DFT results

crystal & symmetry & system & functional & remark & result & experiment \\
\hline
Sc₆SbAs₃S₂ & P-1, No. 2 & substitutional W impurity at the Sc site (next to 3 As, 2 S and 1 Sb), 1/18 substitution & r²SCAN & - & substitution energy 4.86 eV & - \\
SrMg₁₁Pt & P-1, No. 2 & neutral Pt on the Mg site (next to 8 Mg and 2 Pt), 26-atom simulation cell, with respect to the elemental phases & r²SCAN & - & formation energy -1.69 eV & - \\
HfSn3S5Se3 & Pm & sheet, 2 layers & HSE06+D3 & - & cleavage energy 0.21 J/m² & - \\
MgS & P4₂/mnm, No. 136 & - & LDA (VWN) & - & computed band gap 3.14 eV & - \\
wurtzite BP & P63mc & neutral B vacancy, 36-atom cell, B-rich & PET-OMat-S (machine-learned potential) & - & formation energy 3.76 eV & - \\
La₄RhIn & C2/c, No. 15 & - & mBEEF & - & density of states within about 0.4 eV of the Fermi level 0.972 states/eV per atom & - \\
Ba₇Al₁₀ & R-3m, No. 166 & neutral vacancy on the Al sublattice (site 2 of 3), 34 atoms/cell & SG4 & - & density of states within about 0.4 eV of the Fermi level 0.585 states/eV per atom & - \\
Nb₄AlGeC₂ & P-6m2, No. 187 & (11-20) surface, film 4.7 angstroms in thickness & PBEsol & - & work function 3.91 eV & - \\
Au3GaSn & P21/m & - & r²SCAN & - & lattice constant a 5.517 Å; lattice constant b 4.181 Å; lattice constant c 8.813 Å; density 12.78 g/cm³; mean distance to the nearest neighbour 2.668 Å; β of the conventional cell 94.73 ° & - \\
Ba₂MgIrO₆ & Fm-3m, No. 225 & substitutional Sr impurity at the Mg site, 1/4 substitution & HSE06 & not the ground state & largest spin moment on one atom 1.651 μB & - \\
In₄AlAs₃Sb₂ & P1, No. 1 & substitutional Hf impurity at the In site (site 2 of 4), 1/12 substitution & LDA & doubtful: it includes the strain energy of another functional's geometry & substitution energy 1.17 eV & - \\
SbInO₃ & R3c, No. 161 & - & r²SCAN & - & volume 15.8 Å³ per atom & - \\
RuTlTeO₆ & P312, No. 149 & (11-20) surface, film 7.9 angstroms in thickness & PBEsol & - & density of states within about 0.2 eV of the Fermi level 0.329 states/eV per atom; spin polarisation near the Fermi level -34.35 %; largest spin moment on one atom 1.089 μB & - \\
Nb₄SnC₂S & P-6m2, No. 187 & (11-20) surface, film 6.5 angstroms in thickness & r²SCAN & doubtful & density of states within about 0.2 eV of the Fermi level 0.600 states/eV per atom & - \\
K4InCl5 & I4/m & - & HSE06 & - & density 2.304 g/cm³; mean distance to the nearest neighbour 3.170 Å; lattice constant a 10.08 Å; lattice constant c 6.363 Å; mean distance from Cl to its 6 nearest neighbours 3.186 Å & - \\
TiTe₂ & P6₃mc, No. 186 & - & rVV10 & - & volume 28.4 Å³ per atom & TiTe2 (P-3m1): volume = 26.76 Å³/atom (diffraction) \\
Mg₂V₂O₇ & C2/c, No. 15 & substitutional Cu impurity at the Mg site, 1/8 substitution & r²SCAN & - & net spin moment of the cell 1 μB; largest spin moment on one atom 0.689 μB & - \\
Sn₃S₄Se₂ & P3m1, No. 156 & - & DD-PBE0 & - & computed widest gap near the Fermi level 1.647 eV; computed gap between filled and empty levels 1.647 eV & - \\
In₂S₂Se & - & substitutional Sb impurity at the Se site in a sheet, with 25% antimony & PBEsol+D3 & doubtful & work function 5.91 eV & - \\
Y₂Se₃ & C2/c, No. 15 & (010) surface, film 6.0 angstroms in thickness & mBEEF & - & electron affinity 3.09 eV & - \\
Ta₂Nb₂Mn & I4/mmm, No. 139 & substitutional Ti impurity at the Ta site, 1/10 substitution & mBEEF & doubtful: it includes the strain energy of another functional's geometry & substitution energy 0.02 eV & - \\
VMn₂Ga & Fm-3m, No. 225 & (110) surface, film 8.1 angstroms in thickness & LDA & doubtful & density of states within about 0.2 eV of the Fermi level 1.022 states/eV per atom; spin polarisation near the Fermi level -31.07 %; largest spin moment on one atom 2.956 μB & - \\
SrN6 & Fddd & - & PBEsol & - & volume 14.7 Å³ per atom & - \\
Sc2SnN & - & (11-20) film, about 10 Å thick (on the ordered crystal's own axes) & vdW-DF3-opt2 & - & computed band gap 0.00 eV & - \\
B-type Sc₂O₃ & - & substitutional Cu impurity at the Sc site (site 2 of 3), 1/12 substitution & r²SCAN & - & substitution energy 8.59 eV & - \\
BaIrP & P2₁3, No. 198 & substitutional Sb impurity at the P site, 1/16 substitution & HSEsol & - & density of states within about 0.4 eV of the Fermi level 0.242 states/eV per atom & - \\
TaNbSn2S4Se4 & P-1 & - & rVV10 & - & bulk modulus 37 GPa & - \\
YRuIrSi₂ & I-4m2, No. 119 & - & HISS & - & density of states within about 0.4 eV of the Fermi level 0.245 states/eV per atom & - \\
NbAuSe2 & P63/mmc & - & PBEsol & - & bulk modulus 97 GPa & - \\
MoTe₂ & P-6m2, No. 187 & - & vdW-DF-C09 & - & computed widest gap near the Fermi level 0.827 eV; computed gap between filled and empty levels 0.827 eV & MoTe2 (2H, P63/mmc): band gap = 0.88 eV (300 K, infrared measurement at ambient conditions) \\
α-Ga₂O₃ & - & substitutional Pd impurity at the Ga site, 1/16 substitution & r²SCAN+D3(BJ)-ATM & - & net spin moment of the cell 1 μB; largest spin moment on one atom 0.602 μB & - \\
NbCo3Al2 & P4/mmm & (101) surface, 10.6 Å film & r²SCAN & - & mean distance to the nearest neighbour 2.431 Å; distance between the film's outermost nuclei 9.689 Å; shortest distance between two atoms 2.378 Å & - \\